hybrid DFT (HSE06) predicts that Hf₃C₂ (P3̄m1, #164) (at the lattice parameters of Sc₃C₂) has a theoretical bandgap energy of 0.0 eV.
hybrid DFT (HSE06) predicts that WNbAl₁₀ (P312, #149) has a theoretical bandgap energy of 0.0 eV.
hybrid DFT (HSE06) predicts that CsAuZnTe2 (Cmme) has a ΔHf of -0.7 eV per atom.
PET-OMat-S (machine-learned potential) gives PbSnSSe (R3m, #160) (+2.4% (0001) biaxial strain, out-of-plane dimension fixed) (remark: without LO-TO splitting) a highest Γ-point phonon frequency of 205 cm^-1.
hybrid DFT (HSE06) gives InSbO₄ (indium antimonate) (Cmcm, #63) a theoretical Eg^dir of 2.749 eV.
DFT (r2SCAN) predicts that SrCaZn2Cl8 (I-4) (+3.6% shear strain between [001] and [110]) has a strain energy per atom of 1.320 meV/atom and a tangential stress of 0.479 GPa.
DFT (PBEsol) predicts that BaSr₂CaPt (P4/mmm, #123) (remark: without LO-TO splitting) has a highest Γ-point phonon frequency of 188 cm^-1.
TASK gives PdGeS4 (C2/m) an effective mass of electrons of 0.54 m_0.
DFT (PBEsol) predicts that InGaAlP₃ (Cc, #9) has a polycrystalline shear modulus in the Voigt-Reuss-Hill approximation of 42.55 GPa, a modulus of elasticity (Hill average) of 108.2 GPa, a Poisson's ratio (Voigt–Reuss–Hill average) of 0.272, an empirical Vickers hardness estimate of 6.426 GPa and a vL (polycrystal) of 5.932 km/s.
DFT (r2SCAN) predicts that AlB₂As₃ (I4̄m2, #119) (at a pressure of 5 GPa) (remark: doubtful: two programs disagree under PBEsol) has a mean phonon thermal conductivity κph at a temperature of 300 K of 106.9 W/(m·K), a κph ∥ c at 300 K of 72.46 W/(m·K) and an isotopically pure lattice thermal conductivity κ_pure at 300 K, averaged over x, y and z of 108.9 W/(m·K).
PET-OMat-S (machine-learned potential) gives GaIn₃As₂PSb (Cm, #8) (remark: without LO-TO splitting) a highest Γ-point phonon frequency of 279 cm^-1.
rMS-RPBEl gives Y₃Ag₃ZrTe₈ (R3̄m, #166) a ΔHf of -0.9 eV per atom.
rVV10 predicts that ordered Zr₀.₅Ti₀.₅Te₂ (P2/m, #10) (+2.4% (100) biaxial strain) has a lowest ω_opt(Γ) (< 0 if imaginary) of 61.85 cm^-1.
DFT (PBEsol) gives Ti₃MoSi₂ (Cmmm, #65) (remark: without LO-TO splitting) a highest Γ-point phonon frequency of 378 cm^-1.
DFT (r2SCAN) predicts that LaScIr (P4/nmm, #129) has a volume of 24 A^3/atom.
hybrid DFT (HSE06) predicts that HfTiNi₂Si₈ (P2/m, #10) has a ΔHf of -0.3 eV per atom.
r²SCAN+D3(BJ) gives TiVTaS₆ (P3m1, #156) a magnetic moment of 0.1 μB per atom.
DFT (PBEsol) predicts that Sc2S2O6ClF (Pm) (remark: without LO-TO splitting) has a highest Γ-point phonon frequency of 1023 cm^-1.
PET-OMAD-S (machine-learned potential) gives Ga₂AlP₂As (I4̄m2, #119) a volume of 21 A^3/atom.
mBEEF gives Cs2HgClBr3 (Immm) a ΔHf of -1.5 eV per atom.
DFT (r2SCAN) predicts that NaCdPO₄ (sodium cadmium phosphate) (I4̄, #82) (+3% (100) biaxial strain) has a strain energy per atom of 5.918 meV/atom and a mean in-plane normal stress in the tension-positive convention of 2.022 GPa.
hybrid DFT (HSE06) gives SrC2-II (C2/c) a volumetric mass density of 3.210 g/cc, a ⟨dNN⟩ of 1.749 angstrom, a lattice parameter a of 7.047 angstrom, a b-axis lattice constant of 4.468 angstrom, a unit-cell edge length c of 7.683 angstrom and a β angle of the conventional unit cell of 107.3 degrees. Experimentally, it has a = 7.045, b = 4.468, c = 7.684 Å (powder X-ray diffraction, on the paper's own axes). Experimentally, SrC2 (I4/mmm) has a density of 3.285 g/cm³ (X-ray).
HSE12 predicts that D019 Fe₃Sn ([11̄00] axis strained by +1%, remaining dimensions unchanged) has a magnetic moment of 2.2 μB per atom. In experiments on Fe3Sn (P63/mmc), the net moment is 1.7 μB/atom (at 2 K, by SQUID magnetometry, on a single crystal).
DFT (PBEsol) predicts that RbNaLi₂Se₂ (P4mm, #99) has a bulk modulus B of 23 GPa.
MS-PBEl gives BaSr₃SnGe₃ (Pmm2, #25) (remark: doubtful: it includes the strain energy of another functional's geometry) a ΔHf of -0.6 eV per atom.
hybrid DFT (HSE06) predicts that MnRuRhGe (F4̄3m, #216) has a bulk modulus B of 214 GPa.
DFT (r2SCAN) predicts that Mg₂Y₂ZnAu₃ (I4mm, #107) has a theoretical bandgap energy of 0.0 eV.
optB88-vdW predicts that HfTi₂PtAu₂Al₃ (Amm2, #38) has a ΔHf of -0.7 eV per atom.
hybrid DFT (HSE06) predicts that LiFe₂IO₆ (R3, #146) has a lattice parameter a of 5.359 angstrom, a unit-cell edge length c of 13.87 angstrom, a volumetric mass density of 4.931 g/cc and a ⟨dNN⟩ of 1.933 angstrom.
HSE03+SOC predicts that ZrW2N3 (R32) (on the lattice of TiW2N3) has a theoretical bandgap energy of 0.0 eV.
MEAM (force field) predicts that CuPt4 (I4/m) (-0.8% biaxial strain in the (001) plane) has a volume of 14 A^3/atom.
vdW-DF3-opt2 predicts that RbAgH2I4 (I222) has a lowest ω_opt(Γ) (< 0 if imaginary) of 15.82 cm^-1.